- Ba1 S2 Te1 [No. 113]: GGA-PBEsol average volume per atom 25 Å3/atom
- N2 O1 Si2 [No. 36], neutral nitrogen vacancy, 30-atom cell, from the pure elements: PBE+D3 (remark: doubtful: it includes the strain energy of another functional's geometry) defect formation energy 5.5 eV
- WN [P63/mmc]: GGA-PBE average volume per atom 10 Å3/atom [measured: WN (P-6m2): volume 10.23 Å³/atom (diffraction)]
- Al1 As1 In1 Sb1(11-20) surface [No. 160], 5.8 Å film: PET-OMAD-S (machine-learned potential) (remark: doubtful: the cell's symmetry or starting geometry may have kept it from a lower structure) surface energy 0.5 J m⁻²
- PbTe, (010) film, about 8 Å thick, with Se for the outermost Te: rSCAN ionisation energy 5.1 eV
- ZrTaNbGa9 [Cm]: PET-OMat-S (machine-learned potential) arithmetic mean of the Voigt and Reuss shear moduli 73.13 GPa, VRH Young's modulus 180.8 GPa, highest Gamma-point phonon wavenumber of the calculated cell 266.6 cm^-1, ΔH$_{mix}$ relative to ZrTa$_2$Ga$_9$ (C2/m) and ZrNb$_2$Ga$_9$ (C2/m) -0.137 meV atom⁻¹
- bcc W: GGA-PBEsol average volume per atom 16 Å3/atom [measured: volume 15.85 Å³/atom (diffraction)]
- MgPbO2 [P4mm], sheet, 1 layer: MACE-MPA-0 (machine-learned potential) (remark: doubtful: it includes the strain energy of another functional's geometry) formation enthalpy -1.8 eV atom⁻¹